Relaxed structures from a DFT study of Nb on Li's site in LiTaO3 (R3c)

They can include metastable forms and reference structures, such as a clean host or a free molecule. Learned potentials proposed many of the starting structures, and made any amorphous part.

A periodic cell (Li15NbO48Ta16), relaxed in HSE06 with forces of up to 0.14 eV/Å left:
80
Lattice="5.1374 -8.8982 0 -5.1374 -8.8982 0 -5.1374 -2.9661 -9.201" pbc="T T T"
Li -7.681 -7.432 -9.182
Li -2.588 -7.417 -9.168
Nb -4.958 -3.049 -8.824
Ta -5.129 -5.838 -8.562
Ta -5.141 -14.828 -8.49
Ta -7.756 -10.47 -8.507
Ta -2.629 -10.365 -8.491
O -1.566 -11.767 -7.572
O -4.123 -16.114 -7.537
O -6.758 -15.049 -7.518
O -1.613 -15.004 -7.548
O -4.521 -13.289 -7.541
O -6.734 -11.733 -7.512
O -4.216 -10.596 -7.511
O -1.937 -8.888 -7.516
O -7.094 -8.846 -7.512
O -4.09 -7.226 -7.532
O -4.256 -19.355 -7.377
O -4.416 -4.428 -7.343
Li -2.584 -13.377 -6.868
Li -5.163 -8.865 -6.943
Li -0.028 -8.806 -6.852
Li -2.505 -4.488 -6.784
Ta -2.521 -16.356 -6.257
Ta -5.156 -11.877 -6.174
Ta -2.636 -7.413 -6.218
Ta 0.033 -11.816 -6.076
O -3.585 -17.581 -5.224
O -3.189 -14.779 -5.247
O -6.156 -13.191 -5.213
O -1.009 -13.164 -5.179
O -3.525 -12.093 -5.223
O -5.783 -10.346 -5.235
O -0.702 -10.32 -5.162
O -3.584 -8.732 -5.224
O -6.053 -7.627 -5.235
O -0.942 -7.625 -5.238
O -3.189 -5.885 -5.206
O -3.483 -3.139 -5.127
Li -2.571 -19.231 -4.595
Li -5.128 -14.849 -4.608
Li -2.599 -10.392 -4.606
Li -5.134 -5.934 -4.619
Ta -2.594 -13.43 -3.924
Ta -5.147 -8.904 -3.896
Ta -0.03 -8.85 -3.925
Ta -2.561 -4.462 -3.856
O -1.66 -18.012 -2.963
O -1.926 -11.844 -2.957
O -4.137 -10.231 -2.955
O -1.584 -14.69 -2.891
O -4.21 -13.577 -2.925
O 0.928 -13.589 -2.897
O 1.001 -10.199 -2.95
O -1.638 -9.117 -2.924
O -4.521 -7.386 -2.923
O 0.619 -7.363 -2.918
O -1.571 -5.773 -2.883
O -1.933 -2.945 -2.904
Li 0.011 -11.876 -2.322
Li -2.583 -7.455 -2.291
Li 2.523 -7.436 -2.329
Li -0.022 -2.976 -2.304
Ta -2.532 -10.483 -1.689
Ta 0.001 -14.833 -1.589
Ta 2.498 -10.368 -1.639
Ta -0.025 -5.941 -1.562
O -3.203 -8.868 -0.752
O -3.544 -11.748 -0.658
O -0.925 -1.675 -0.734
O -0.912 -16.242 -0.556
O -0.643 -13.332 -0.613
O 1.554 -11.688 -0.643
O -0.939 -10.611 -0.646
O 1.924 -8.847 -0.641
O -0.983 -7.244 -0.588
O -3.516 -6.179 -0.622
O 1.678 -6.177 -0.626
O -0.61 -4.421 -0.608
Li -0.032 -8.921 -0.001

A periodic cell (Li15NbO48Ta16, charge +4), relaxed in DD-RSH-CAM with forces of up to 0.31 eV/Å left:
80
Lattice="5.1374 -8.8982 0 -5.1374 -8.8982 0 -5.1374 -2.9661 -9.201" pbc="T T T"
Li -7.634 -16.28 -9.188
Li -2.631 -16.271 -9.193
Li -5.135 -11.939 -9.195
Nb 0.005 -11.868 -9.089
Ta -5.138 -14.828 -8.45
Ta -7.555 -10.316 -8.479
Ta -2.698 -10.285 -8.476
Ta -5.155 -6.097 -8.482
O -4.221 -19.603 -7.633
O -1.459 -11.652 -7.629
O -4.588 -4.333 -7.635
O -4.105 -16.117 -7.505
O -6.768 -15.074 -7.507
O -1.625 -15.063 -7.507
O -4.531 -13.286 -7.512
O -6.689 -11.67 -7.504
O -4.201 -10.592 -7.474
O -7.071 -8.856 -7.475
O -1.951 -8.85 -7.514
O -4.131 -7.243 -7.476
Li -5.138 -17.776 -6.954
Li -7.689 -13.351 -6.955
Li -2.58 -13.36 -6.953
Li -5.135 -8.899 -6.734
Ta -2.585 -16.317 -6.15
Ta -5.123 -11.882 -6.149
Ta 0 -11.866 -6.051
Ta -2.561 -7.397 -6.15
O -3.608 -17.615 -5.21
O -3.194 -14.792 -5.183
O -6.136 -13.166 -5.179
O -0.992 -13.186 -5.2
O -3.489 -12.113 -5.204
O -5.726 -10.342 -5.212
O -0.644 -10.34 -5.204
O -3.583 -8.688 -5.209
O -6.093 -7.655 -5.205
O -0.939 -7.63 -5.179
O -3.171 -5.861 -5.211
O -3.494 -3.165 -5.201
Li -5.137 -14.829 -4.653
Li -2.628 -10.37 -4.645
Li -7.661 -10.335 -4.649
Li -5.114 -5.99 -4.643
Ta -2.584 -13.417 -3.889
Ta -5.138 -8.898 -3.881
Ta -0.049 -8.854 -3.891
Ta -2.505 -4.429 -3.888
O -1.626 -18.034 -2.908
O -1.556 -14.648 -2.871
O -4.198 -13.58 -2.894
O 0.96 -13.55 -2.898
O -1.936 -11.849 -2.902
O -4.112 -10.185 -2.905
O 0.982 -10.191 -2.898
O -1.629 -9.122 -2.873
O -4.53 -7.365 -2.908
O 0.613 -7.368 -2.895
O -1.55 -5.741 -2.893
O -1.943 -2.919 -2.877
Li -2.553 -16.332 -2.36
Li -5.129 -11.845 -2.368
Li -2.589 -7.417 -2.37
Li 0.002 -11.865 -2.249
Ta 0.093 -14.727 -1.657
Ta -2.52 -10.515 -1.662
Ta 2.434 -10.357 -1.66
Ta 0.003 -5.936 -1.634
O -0.892 -16.263 -0.576
O -0.589 -13.316 -0.603
O -3.605 -11.665 -0.603
O 1.559 -11.647 -0.6
O -0.964 -10.62 -0.599
O -3.362 -8.882 -0.581
O 1.985 -8.833 -0.611
O -1.009 -7.249 -0.617
O -3.5 -6.184 -0.604
O 1.646 -6.15 -0.615
O -0.631 -4.395 -0.621
O -0.877 -1.547 -0.577

A periodic cell (Li15NbO48Ta16, charge +3, net moment 1 μB), relaxed in DD-RSH-CAM with forces of up to 0.31 eV/Å left:
80
Lattice="5.1374 -8.8982 0 -5.1374 -8.8982 0 -5.1374 -2.9661 -9.201" pbc="T T T"
Li -7.647 -16.289 -9.185
Li -2.62 -16.298 -9.188
Nb 0.017 -11.784 -9.082
Ta -5.129 -14.827 -8.458
Ta -7.56 -10.334 -8.492
Ta -2.695 -10.305 -8.472
Ta -5.167 -6.064 -8.514
O -4.588 -4.307 -7.653
O -4.183 -19.554 -7.589
O -1.518 -11.653 -7.589
O -4.1 -16.118 -7.512
O -6.756 -15.067 -7.508
O -1.62 -15.057 -7.511
O -4.525 -13.285 -7.517
O -6.688 -11.678 -7.501
O -4.223 -10.583 -7.479
O -7.06 -8.847 -7.503
O -1.962 -8.846 -7.518
O -4.125 -7.207 -7.488
Li -7.702 -13.355 -6.956
Li -5.129 -17.768 -6.934
Li -2.577 -13.353 -6.949
Li -5.137 -8.879 -6.761
Ta -2.571 -16.319 -6.161
Ta -5.127 -11.878 -6.153
Ta -2.555 -7.405 -6.158
Ta -0.009 -11.864 -6.064
O -3.592 -17.614 -5.222
O -3.176 -14.79 -5.196
O -6.135 -13.174 -5.188
O -0.989 -13.187 -5.208
O -3.493 -12.11 -5.211
O -5.733 -10.348 -5.205
O -0.635 -10.338 -5.203
O -3.581 -8.69 -5.214
O -6.08 -7.66 -5.213
O -0.933 -7.64 -5.194
O -3.175 -5.865 -5.218
O -3.501 -3.18 -5.214
Li -5.121 -14.845 -4.662
Li -5.115 -5.988 -4.659
Li -2.61 -10.371 -4.612
Li -7.675 -10.348 -4.623
Ta -2.578 -13.393 -3.885
Ta -5.13 -8.903 -3.873
Ta -0.017 -8.876 -3.88
Ta -2.51 -4.443 -3.897
O -1.615 -18.029 -2.908
O -1.558 -14.647 -2.878
O -4.198 -13.571 -2.904
O 0.956 -13.548 -2.905
O -1.931 -11.842 -2.926
O -4.097 -10.19 -2.918
O 1.019 -10.177 -2.904
O -1.608 -9.128 -2.892
O -4.528 -7.368 -2.904
O 0.625 -7.359 -2.911
O -1.556 -5.747 -2.895
O -1.948 -2.926 -2.906
Li -2.556 -16.338 -2.355
Li -5.131 -11.834 -2.355
Li 0.016 -11.833 -2.27
Li -2.585 -7.449 -2.343
Ta 0.08 -14.724 -1.661
Ta -2.522 -10.487 -1.636
Ta 2.508 -10.375 -1.62
Ta 0.011 -5.94 -1.638
O -0.931 -16.2 -0.569
O -0.591 -13.314 -0.602
O -3.579 -11.681 -0.609
O 1.569 -11.663 -0.606
O -0.932 -10.631 -0.617
O -3.218 -8.892 -0.617
O 1.99 -8.838 -0.613
O -0.981 -7.244 -0.617
O -3.504 -6.195 -0.616
O 1.641 -6.148 -0.616
O -0.63 -4.404 -0.627
O -0.891 -1.638 -0.628
Li 0.013 -8.971 -0.017

A periodic cell (Li15NbO48Ta16, charge +2), relaxed in DD-RSH-CAM:
80
Lattice="5.1374 -8.8982 0 -5.1374 -8.8982 0 -5.1374 -2.9661 -9.201" pbc="T T T"
Li -2.609 -16.353 -9.172
Li -7.666 -16.297 -9.185
Nb -4.975 -20.581 -8.96
Ta -5.136 -14.822 -8.476
Ta -7.717 -10.436 -8.534
Ta -2.681 -10.33 -8.474
Ta -5.171 -6.018 -8.539
O -1.524 -11.642 -7.55
O -4.539 -4.271 -7.649
O -4.123 -16.109 -7.52
O -6.757 -15.064 -7.517
O -1.611 -15.035 -7.522
O -4.538 -13.28 -7.54
O -6.739 -11.713 -7.512
O -4.23 -10.592 -7.494
O -7.12 -8.832 -7.536
O -1.976 -8.844 -7.521
O -4.131 -7.173 -7.501
O -4.238 -19.454 -7.399
Li -2.586 -13.366 -6.93
Li -0.023 -8.825 -6.872
Li -2.57 -4.471 -6.912
Li -5.191 -8.888 -6.847
Ta -2.56 -16.382 -6.221
Ta -5.162 -11.876 -6.182
Ta -2.564 -7.408 -6.169
Ta -0.036 -11.837 -6.033
O -3.605 -17.611 -5.216
O -3.179 -14.806 -5.224
O -6.157 -13.178 -5.199
O -1.004 -13.207 -5.215
O -3.527 -12.125 -5.232
O -5.758 -10.352 -5.225
O -3.587 -8.696 -5.229
O -6.078 -7.672 -5.236
O -0.939 -7.647 -5.207
O -3.18 -5.869 -5.22
O -3.526 -3.182 -5.178
O -0.68 -10.35 -5.131
Li -5.117 -14.858 -4.661
Li -5.135 -5.989 -4.69
Li -7.693 -10.355 -4.604
Li -2.634 -10.386 -4.607
Ta -2.619 -13.431 -3.924
Ta -5.135 -8.907 -3.89
Ta -0.005 -8.88 -3.863
Ta -2.516 -4.451 -3.888
O -1.93 -11.862 -2.967
O -4.099 -10.212 -2.963
O -1.618 -18.03 -2.924
O -1.579 -14.671 -2.886
O -4.209 -13.578 -2.92
O 0.943 -13.552 -2.907
O 1.038 -10.163 -2.891
O -1.606 -9.131 -2.904
O -4.538 -7.375 -2.924
O 0.617 -7.353 -2.9
O -1.571 -5.752 -2.886
O -1.944 -2.931 -2.9
Li -5.122 -11.854 -2.36
Li -2.573 -16.347 -2.349
Li 0.031 -11.821 -2.292
Li -2.597 -7.479 -2.336
Ta 0.043 -14.733 -1.679
Ta -2.52 -10.519 -1.68
Ta 2.564 -10.373 -1.592
Ta -0.01 -5.96 -1.601
O -0.92 -10.649 -0.656
O -3.156 -8.896 -0.738
O -0.604 -13.317 -0.616
O -3.568 -11.695 -0.629
O 1.595 -11.662 -0.603
O 1.984 -8.835 -0.614
O -0.974 -7.205 -0.585
O -3.537 -6.204 -0.638
O 1.646 -6.151 -0.611
O -0.625 -4.374 -0.634
O -0.852 -1.59 -0.628
O -0.918 -16.205 -0.549
Li -0.024 -8.952 -0.031

A periodic cell (Li15NbO48Ta16, charge +1, net moment 1 μB), relaxed in DD-RSH-CAM:
80
Lattice="5.1374 -8.8982 0 -5.1374 -8.8982 0 -5.1374 -2.9661 -9.201" pbc="T T T"
Li -7.683 -16.299 -9.195
Li -2.596 -16.34 -9.191
Nb 0.149 -11.792 -8.852
Ta -5.139 -14.826 -8.484
Ta -7.686 -10.395 -8.504
Ta -2.668 -10.331 -8.501
Ta -5.158 -6.028 -8.529
O -1.584 -11.691 -7.565
O -4.117 -16.105 -7.523
O -6.763 -15.074 -7.525
O -1.613 -15.039 -7.525
O -4.542 -13.289 -7.535
O -6.729 -11.7 -7.512
O -4.23 -10.595 -7.514
O -1.963 -8.865 -7.519
O -7.067 -8.813 -7.533
O -4.127 -7.242 -7.524
O -4.497 -4.424 -7.534
O -4.159 -19.365 -7.37
Li -5.154 -17.71 -6.871
Li -2.588 -13.365 -6.903
Li -5.164 -8.898 -6.854
Li -2.543 -4.488 -6.865
Ta -2.55 -16.355 -6.211
Ta -5.157 -11.874 -6.177
Ta -2.573 -7.419 -6.179
Ta 0.005 -11.814 -6.148
O -3.586 -17.593 -5.213
O -3.174 -14.788 -5.237
O -6.158 -13.172 -5.212
O -1.017 -13.156 -5.208
O -3.53 -12.102 -5.227
O -5.757 -10.341 -5.227
O -0.667 -10.324 -5.173
O -3.585 -8.706 -5.222
O -6.073 -7.648 -5.221
O -0.941 -7.641 -5.223
O -3.18 -5.885 -5.229
O -3.507 -3.192 -5.185
Li -5.133 -5.938 -4.667
Li -5.121 -14.843 -4.65
Li -7.699 -10.364 -4.607
Li -2.606 -10.391 -4.62
Ta -2.57 -13.4 -3.936
Ta -5.139 -8.9 -3.883
Ta -0.018 -8.904 -3.896
Ta -2.563 -4.44 -3.889
O -1.628 -18.035 -2.931
O -1.575 -14.659 -2.899
O -4.193 -13.578 -2.931
O 0.941 -13.584 -2.907
O -1.945 -11.836 -2.942
O -4.114 -10.202 -2.943
O 1.023 -10.181 -2.914
O -1.618 -9.121 -2.907
O -4.531 -7.378 -2.919
O 0.612 -7.366 -2.922
O -1.567 -5.748 -2.907
O -1.949 -2.934 -2.902
Li -2.583 -16.34 -2.353
Li -5.129 -11.866 -2.358
Li 0.017 -11.858 -2.315
Li -2.591 -7.447 -2.314
Ta -2.535 -10.471 -1.659
Ta 0.008 -14.796 -1.623
Ta 2.549 -10.374 -1.598
Ta -0.009 -5.954 -1.64
O -3.163 -8.857 -0.699
O -0.953 -16.178 -0.579
O -0.613 -13.311 -0.621
O -3.58 -11.682 -0.627
O 1.567 -11.667 -0.618
O -0.939 -10.627 -0.637
O 1.957 -8.839 -0.636
O -0.978 -7.203 -0.6
O -3.535 -6.191 -0.619
O 1.644 -6.155 -0.63
O -0.619 -4.398 -0.642
O -0.911 -1.649 -0.617
Li -0.022 -8.93 -0.024

A periodic cell (Li15NbO48Ta16, net moment 2 μB), relaxed in DD-RSH-CAM with forces of up to 0.29 eV/Å left:
80
Lattice="5.1374 -8.8982 0 -5.1374 -8.8982 0 -5.1374 -2.9661 -9.201" pbc="T T T"
Li -7.693 -7.422 -9.197
Nb 0.018 -11.881 -8.821
Ta -5.141 -14.836 -8.49
Ta -7.703 -10.382 -8.503
Ta -2.602 -10.379 -8.498
Ta -5.136 -5.949 -8.5
O -4.11 -16.109 -7.526
O -6.759 -15.089 -7.528
O -1.609 -15.034 -7.515
O -4.549 -13.301 -7.534
O -6.728 -11.675 -7.511
O -4.239 -10.613 -7.533
O -1.942 -8.891 -7.516
O -7.077 -8.824 -7.534
O -4.106 -7.266 -7.528
O -4.193 -19.376 -7.428
O -1.674 -11.733 -7.439
O -4.399 -4.496 -7.422
Li -5.146 -8.902 -6.932
Li -0.016 -8.831 -6.854
Li -7.638 -13.383 -6.841
Li -2.622 -13.394 -6.848
Ta -2.552 -16.338 -6.202
Ta -5.141 -11.856 -6.194
Ta 0.001 -11.873 -6.172
Ta -2.595 -7.433 -6.2
O -3.579 -17.592 -5.217
O -3.187 -14.789 -5.238
O -6.155 -13.17 -5.235
O -1.021 -13.191 -5.177
O -3.532 -12.105 -5.217
O -5.759 -10.339 -5.224
O -0.637 -10.331 -5.17
O -3.583 -8.724 -5.218
O -0.941 -7.65 -5.232
O -6.073 -7.645 -5.219
O -3.167 -5.906 -5.219
O -3.483 -3.186 -5.173
Li -2.575 -19.268 -4.619
Li -5.138 -14.84 -4.617
Li -2.576 -10.402 -4.625
Li -5.124 -5.941 -4.628
Ta -2.568 -13.393 -3.912
Ta -5.141 -8.906 -3.887
Ta -0.036 -8.895 -3.913
Ta -2.556 -4.436 -3.905
O -1.633 -18.035 -2.933
O -1.574 -14.66 -2.898
O -4.197 -13.586 -2.919
O 0.94 -13.588 -2.931
O -1.958 -11.832 -2.934
O -4.125 -10.199 -2.927
O 1.013 -10.193 -2.927
O -1.632 -9.12 -2.905
O -4.526 -7.377 -2.929
O 0.609 -7.379 -2.918
O -1.555 -5.742 -2.915
O -1.94 -2.936 -2.904
Li -0.003 -11.871 -2.343
Li -2.572 -7.422 -2.309
Li 2.55 -7.427 -2.316
Li -0.003 -2.975 -2.307
Ta 0.019 -14.802 -1.619
Ta -2.546 -10.44 -1.633
Ta 2.515 -10.389 -1.626
Ta -0.006 -5.941 -1.606
O -3.167 -8.87 -0.651
O -1.002 -16.13 -0.632
O -0.613 -13.308 -0.632
O -3.582 -11.687 -0.63
O 1.552 -11.683 -0.629
O -0.941 -10.621 -0.63
O 1.956 -8.857 -0.633
O -1.013 -7.221 -0.609
O -3.509 -6.164 -0.631
O 1.621 -6.174 -0.612
O -0.601 -4.42 -0.61
O -0.949 -1.717 -0.647
Li -0.014 -8.901 0
Li 2.56 -4.461 0.001

A periodic cell (Li15NbO48Ta16, charge -1, net moment 1 μB), relaxed in DD-RSH-CAM with forces of up to 0.30 eV/Å left:
80
Lattice="5.1374 -8.8982 0 -5.1374 -8.8982 0 -5.1374 -2.9661 -9.201" pbc="T T T"
Li -7.654 -7.429 -9.178
Li -2.594 -7.449 -9.179
Nb -5.014 -3.033 -8.8
Ta -5.142 -14.828 -8.493
Ta -7.793 -10.471 -8.513
Ta -2.594 -10.39 -8.487
Ta -5.107 -5.803 -8.541
O -4.109 -16.091 -7.529
O -6.739 -15.079 -7.507
O -1.585 -15.011 -7.526
O -4.545 -13.29 -7.537
O -1.628 -11.758 -7.48
O -6.732 -11.695 -7.501
O -4.222 -10.609 -7.522
O -1.948 -8.898 -7.509
O -7.121 -8.833 -7.503
O -4.072 -7.223 -7.506
O -4.281 -19.347 -7.376
O -4.322 -4.455 -7.317
Li -5.167 -8.87 -7.002
Li -7.604 -13.385 -6.797
Li -2.599 -13.396 -6.847
Li -0.024 -8.804 -6.839
Ta -2.517 -16.351 -6.249
Ta -5.147 -11.858 -6.189
Ta -2.636 -7.423 -6.214
Ta 0.031 -11.859 -6.124
O -3.578 -17.564 -5.21
O -3.177 -14.773 -5.248
O -6.159 -13.168 -5.221
O -1.012 -13.177 -5.171
O -3.534 -12.101 -5.219
O -5.766 -10.341 -5.224
O -3.58 -8.731 -5.204
O -0.939 -7.651 -5.237
O -6.056 -7.639 -5.216
O -3.161 -5.901 -5.188
O -0.649 -10.342 -5.15
O -3.483 -3.154 -5.125
Li -2.582 -19.237 -4.614
Li -5.125 -14.848 -4.601
Li -2.563 -10.406 -4.604
Li -5.128 -5.93 -4.626
Ta -2.588 -13.42 -3.916
Ta -5.143 -8.904 -3.894
Ta -0.036 -8.862 -3.923
Ta -2.553 -4.45 -3.871
O -1.647 -18.021 -2.951
O -1.951 -11.845 -2.956
O -1.571 -14.67 -2.893
O -4.203 -13.599 -2.926
O 0.936 -13.595 -2.913
O -4.143 -10.222 -2.933
O 1.014 -10.189 -2.942
O -1.632 -9.148 -2.927
O -4.523 -7.391 -2.915
O 0.599 -7.373 -2.906
O -1.558 -5.748 -2.893
O -1.941 -2.94 -2.897
Li -0.009 -11.864 -2.353
Li -2.551 -7.454 -2.288
Li 2.526 -7.417 -2.318
Li -0.021 -3.008 -2.295
Ta -2.566 -10.473 -1.652
Ta 0.013 -14.823 -1.597
Ta 2.502 -10.372 -1.635
Ta -0.025 -5.936 -1.549
O -3.549 -11.784 -0.657
O -3.124 -8.879 -0.73
O -0.95 -1.687 -0.714
O -0.979 -16.17 -0.603
O -0.618 -13.327 -0.616
O 1.551 -11.674 -0.635
O -0.951 -10.635 -0.636
O 1.936 -8.85 -0.631
O -1.01 -7.221 -0.593
O -3.511 -6.166 -0.627
O 1.643 -6.186 -0.603
O -0.596 -4.409 -0.613
Li -0.043 -8.895 -0.006

A periodic cell (Li15NbO48Ta16, charge -2), relaxed in DD-RSH-CAM:
80
Lattice="5.1374 -8.8982 0 -5.1374 -8.8982 0 -5.1374 -2.9661 -9.201" pbc="T T T"
Li -5.183 -11.796 -9.17
Li -2.605 -7.48 -9.185
Li -7.643 -7.416 -9.181
Nb -0.022 -11.867 -8.766
Ta -5.144 -14.829 -8.503
Ta -7.873 -10.467 -8.524
Ta -2.431 -10.485 -8.521
Ta -5.139 -5.764 -8.52
O -4.118 -16.086 -7.521
O -6.75 -15.099 -7.527
O -1.597 -15.012 -7.511
O -4.573 -13.309 -7.521
O -6.768 -11.664 -7.512
O -4.223 -10.653 -7.51
O -1.942 -8.922 -7.51
O -7.139 -8.831 -7.503
O -4.096 -7.21 -7.498
O -4.297 -4.403 -7.353
O -4.324 -19.31 -7.349
O -1.692 -11.891 -7.343
Li -5.141 -8.9 -7.141
Li -2.66 -13.451 -6.81
Li -7.6 -13.367 -6.802
Li -0.053 -8.785 -6.807
Ta -2.526 -16.369 -6.237
Ta -5.127 -11.794 -6.232
Ta -2.644 -7.436 -6.238
Ta -0.014 -11.865 -6.11
O -3.585 -17.568 -5.198
O -3.186 -14.77 -5.244
O -6.176 -13.16 -5.245
O -3.56 -12.1 -5.194
O -5.79 -10.329 -5.205
O -3.587 -8.736 -5.206
O -0.944 -7.658 -5.239
O -6.071 -7.623 -5.201
O -3.158 -5.916 -5.203
O -0.996 -13.198 -5.123
O -0.671 -10.339 -5.128
O -3.498 -3.157 -5.131
Li -2.582 -10.41 -4.608
Li 2.531 -10.375 -4.591
Li -5.111 -5.917 -4.616
Li -0.014 -5.937 -4.579
Ta -2.598 -13.408 -3.912
Ta -5.146 -8.898 -3.901
Ta -0.047 -8.857 -3.912
Ta -2.521 -4.432 -3.912
O -1.645 -17.993 -2.928
O -1.572 -14.648 -2.903
O -4.204 -13.589 -2.906
O 0.941 -13.58 -2.942
O -1.97 -11.826 -2.94
O -4.154 -10.212 -2.934
O 1.005 -10.186 -2.942
O -1.64 -9.12 -2.904
O -4.501 -7.375 -2.938
O 0.591 -7.364 -2.914
O -1.55 -5.728 -2.907
O -1.957 -2.915 -2.914
Li 0.001 -11.868 -2.385
Li -2.518 -7.411 -2.284
Li 2.53 -7.353 -2.272
Li -0.043 -3.006 -2.278
Ta 0.051 -14.8 -1.638
Ta -2.576 -10.451 -1.639
Ta 2.506 -10.335 -1.632
Ta -0.006 -5.936 -1.514
O -0.994 -16.114 -0.712
O -3.211 -8.886 -0.712
O -0.969 -1.706 -0.713
O -0.607 -13.311 -0.638
O -3.572 -11.732 -0.635
O 1.552 -11.654 -0.629
O -0.969 -10.611 -0.625
O 1.862 -8.835 -0.642
O -1.049 -7.217 -0.604
O 1.628 -6.183 -0.606
O -3.477 -6.114 -0.635
O -0.598 -4.4 -0.591

A periodic cell (Li15NbO48Ta16, charge +2, net moment 2 μB), relaxed in DD-RSH-CAM with forces of up to 0.18 eV/Å left:
80
Lattice="5.1374 -8.8982 0 -5.1374 -8.8982 0 -5.1374 -2.9661 -9.201" pbc="T T T"
Li -7.679 -16.291 -9.182
Li -2.616 -16.304 -9.2
Nb -5.047 -2.96 -9.034
Ta -5.14 -14.828 -8.475
Ta -7.615 -10.339 -8.484
Ta -2.663 -10.32 -8.496
Ta -5.165 -6.03 -8.521
O -1.514 -11.678 -7.606
O -4.543 -4.364 -7.585
O -4.18 -19.49 -7.523
O -4.109 -16.114 -7.522
O -6.764 -15.068 -7.519
O -1.619 -15.046 -7.513
O -4.535 -13.292 -7.526
O -6.705 -11.673 -7.505
O -4.206 -10.601 -7.497
O -1.962 -8.859 -7.518
O -7.056 -8.832 -7.517
O -4.128 -7.227 -7.512
Li -5.138 -17.763 -6.923
Li -2.582 -13.347 -6.936
Li -2.558 -4.468 -6.902
Li -5.133 -8.889 -6.81
Ta -2.572 -16.318 -6.178
Ta -5.143 -11.879 -6.167
Ta -2.567 -7.411 -6.176
Ta -0.002 -11.85 -6.086
O -3.592 -17.607 -5.23
O -3.183 -14.783 -5.211
O -6.155 -13.168 -5.204
O -1.001 -13.168 -5.212
O -3.509 -12.102 -5.22
O -5.743 -10.342 -5.221
O -0.649 -10.338 -5.205
O -3.588 -8.693 -5.219
O -6.088 -7.647 -5.215
O -0.941 -7.643 -5.21
O -3.183 -5.873 -5.232
O -3.516 -3.177 -5.191
Li -5.139 -14.841 -4.655
Li -7.686 -10.359 -4.603
Li -2.611 -10.371 -4.623
Li -5.126 -5.962 -4.642
Ta -2.595 -13.386 -3.897
Ta -5.142 -8.901 -3.878
Ta -0.016 -8.876 -3.89
Ta -2.545 -4.458 -3.881
O -1.634 -18.037 -2.928
O -1.573 -14.64 -2.898
O -4.204 -13.563 -2.909
O 0.946 -13.576 -2.909
O -1.937 -11.833 -2.934
O -4.112 -10.189 -2.925
O 1.005 -10.186 -2.925
O -1.616 -9.125 -2.908
O -4.54 -7.377 -2.907
O 0.623 -7.364 -2.918
O -1.564 -5.759 -2.897
O -1.962 -2.937 -2.916
Li -2.559 -16.334 -2.337
Li 0.019 -11.862 -2.29
Li -5.156 -11.837 -2.341
Li -2.601 -7.451 -2.323
Ta 0.022 -14.777 -1.621
Ta -2.53 -10.473 -1.646
Ta 2.512 -10.375 -1.616
Ta 0 -5.944 -1.629
O -3.167 -8.859 -0.653
O -0.945 -1.725 -0.652
O -0.972 -16.163 -0.6
O -0.613 -13.309 -0.614
O -3.586 -11.674 -0.619
O 1.544 -11.668 -0.625
O -0.943 -10.623 -0.624
O 1.96 -8.843 -0.624
O -0.977 -7.228 -0.598
O -3.522 -6.188 -0.612
O 1.637 -6.149 -0.623
O -0.627 -4.426 -0.615
Li 0 -8.947 -0.008

A periodic cell (Li15NbO48Ta16), relaxed in DD-RSH-CAM:
80
Lattice="5.1374 -8.8982 0 -5.1374 -8.8982 0 -5.1374 -2.9661 -9.201" pbc="T T T"
Li -7.676 -7.434 -9.187
Li -2.592 -7.415 -9.175
Nb -4.948 -3.049 -8.829
Ta -5.129 -5.826 -8.559
Ta -5.141 -14.828 -8.49
Ta -7.762 -10.474 -8.508
Ta -2.628 -10.366 -8.492
O -1.556 -11.753 -7.574
O -4.114 -16.097 -7.533
O -6.746 -15.065 -7.514
O -1.603 -15.015 -7.542
O -4.542 -13.291 -7.538
O -6.731 -11.716 -7.507
O -4.204 -10.614 -7.508
O -1.957 -8.889 -7.512
O -7.114 -8.844 -7.511
O -4.079 -7.205 -7.526
O -4.251 -19.374 -7.367
O -4.421 -4.416 -7.341
Li -5.166 -8.862 -6.957
Li -2.584 -13.379 -6.879
Li -0.027 -8.809 -6.863
Li -2.5 -4.49 -6.791
Ta -2.523 -16.358 -6.256
Ta -5.156 -11.877 -6.174
Ta -2.635 -7.411 -6.217
Ta 0.03 -11.816 -6.072
O -3.592 -17.567 -5.221
O -3.169 -14.779 -5.243
O -6.164 -13.174 -5.209
O -1.013 -13.15 -5.175
O -3.534 -12.109 -5.221
O -5.765 -10.348 -5.232
O -0.688 -10.325 -5.156
O -3.593 -8.714 -5.221
O -6.064 -7.643 -5.231
O -0.949 -7.641 -5.235
O -3.171 -5.883 -5.204
O -3.498 -3.149 -5.119
Li -2.571 -19.231 -4.602
Li -5.128 -14.851 -4.62
Li -2.6 -10.392 -4.618
Li -5.133 -5.937 -4.631
Ta -2.596 -13.431 -3.922
Ta -5.146 -8.905 -3.896
Ta -0.029 -8.848 -3.922
Ta -2.562 -4.463 -3.854
O -1.651 -18.027 -2.963
O -1.943 -11.845 -2.955
O -4.128 -10.217 -2.954
O -1.579 -14.675 -2.887
O -4.201 -13.592 -2.921
O 0.937 -13.605 -2.893
O 1.009 -10.181 -2.948
O -1.627 -9.129 -2.921
O -4.538 -7.389 -2.92
O 0.604 -7.362 -2.916
O -1.564 -5.756 -2.879
O -1.952 -2.947 -2.902
Li 0.012 -11.877 -2.333
Li -2.583 -7.46 -2.298
Li 2.52 -7.436 -2.343
Li -0.025 -2.977 -2.315
Ta -2.531 -10.485 -1.69
Ta 0 -14.834 -1.589
Ta 2.501 -10.365 -1.639
Ta -0.027 -5.939 -1.56
O -3.185 -8.876 -0.752
O -3.55 -11.731 -0.654
O -0.937 -1.688 -0.735
O -0.917 -16.229 -0.55
O -0.626 -13.335 -0.611
O 1.545 -11.671 -0.641
O -0.947 -10.627 -0.645
O 1.939 -8.846 -0.64
O -0.993 -7.228 -0.587
O -3.528 -6.196 -0.619
O 1.667 -6.191 -0.62
O -0.589 -4.419 -0.606
Li -0.035 -8.92 -0.013
